Calculated properties

Compound, Space group, Case, Functional, Remark, Computed E_gap [eV], measured
MoSSe, "P3m1, #156", -, HSE06@PBE, -, 0.88, "MoSSe (P3m1): optical gap 1.78 eV (film, 1 layer, 0 K, photoluminescence of the neutral exciton)"
Na₂TeO₃, "Pma2, #28", -, r2SCAN meta-GGA, -, 2.83, -
TiPbO₃, "Pm-3m, #221", fixed PbSnO₃ cell, GGA-PBE, -, 1.64, -
TiWCr2C2, P4mm, "+1.5% uniaxial strain along [110], other dimensions held", vdW-DF-cx, -, 0.00, -
ordered Si₀.₂₅Ge₁.₇₅Mo, "Pm, #6", +3% biaxial strain parallel to (001), r2SCAN meta-GGA, -, 0.00, -
BiLiO₃, "R-3c, #167", +2% biaxial strain parallel to (0001), PBEsol+D3, -, 0.35, unstrained BiLiO3 (Pccn): band gap 1.63 eV
Ga₃Sc₂AlN₆, "P3m1, #156", "ε_[0001] = +2%, uniaxial", HSEsol, -, 2.46, -
Ga₂AlInO₆, "Cm, #8", "ε = +3.6% along [100], all other strain components zero", DFT-LDA, -, 1.76, -
Zn₂Hf, "Fd-3m, #227", fixed HfW₂ cell, PW91, -, 0.00, "unstrained Zn2Hf (cubic Laves, MgCu2 type, Fd-3m): band gap 0 eV (a metal, no gap)"
PbCdSe2, R-3m, -1.5% biaxial strain in the (0001) plane, GGA-PBEsol, doubtful: the gap is so narrow that the bands may be crossed or inverted, 0.14, -
ilmenite-type ZnGeO₃, "R-3, #148", at p = 4.5 GPa, LDA (VWN), -, 2.50, -
MgGeC₂N₄, "C2/m, #12", fixed MgSnC₂N₄ cell, HSE06@PBE, -, 1.78, -